DFT results

cubic NaAg3TiTe4 in #215 by SevenNet-l3i5 (machine-learned potential) → longitudinal wave velocity of the polycrystalline aggregate 2.622 km/s, speed of sound (shear waves, polycrystal) 1.050 km/s, elastic-constant Debye temperature TD 110.9 K
monoclinic RuBC in #11 by r2SCAN → lattice constant a 4.093 Å, unit cell dimension b 4.343 Å, c-axis lattice parameter 6.057 Å, mass density 7.702 g/cm^3, average nearest-neighbor distance 1.745 Å, β angle of the conventional unit cell 97.10 °
CrSnS2 in R-3m, spins 120° spiral by WC → magnetic moment per atom 0.0 Bohr magnetons per atom
trigonal Y3PSb2 in #164 by HSE06 → theoretical band gap Eg 0.0 eV
trigonal Mo2Ru3 in #156, P = 12 GPa by MACE-MPA-0 (machine-learned potential) → atomic volume 14 Å³/atom
orthorhombic Au4In in #74 by r2SCAN+rVV10 → atomic volume 18 Å³/atom
trigonal CdSnS in #156 by r2SCAN → DOS within ~0.2 eV of EF 0.315 states/eV per atom, average Fermi velocity 7.379 10⁵ m/s
trigonal BaPtTeS6 in #149 by MACE-MPA-0 (machine-learned potential) → elastic constant C44 10.17 GPa, Hill-averaged Poisson ratio 0.394, longitudinal wave velocity of the polycrystalline aggregate 3.376 km/s, speed of sound (shear waves, polycrystal) 1.412 km/s, elastic-constant Debye temperature TD 157.3 K
tetragonal Cd3HgS3Se in #123 by TM → DOS within ~0.2 eV of EF 0.127 states/eV per atom
monoclinic ReFe in #12 by PBEsol+DMFT → max. long-lived d moment (PM state) 0.374 μB, largest unscreened (instantaneous) d-shell local moment 1.842 μB, quasi-particle mass in units of the bare band mass 1.392
hexagonal Mn3Ge in #194 by r2SCAN → magnetic moment per atom 1.4 Bohr magnetons per atom; vs experiment: Mn3Ge (D0_22, I4/mmm): saturation moment per atom = 0.23 μB (298 K, composition Mn3.4Ge)
monoclinic C10H4N2S2 in #14 by rVV10 → atomic volume 12 Å³/atom; vs experiment: volume = 12.86 Å³/atom (293 K, diffraction)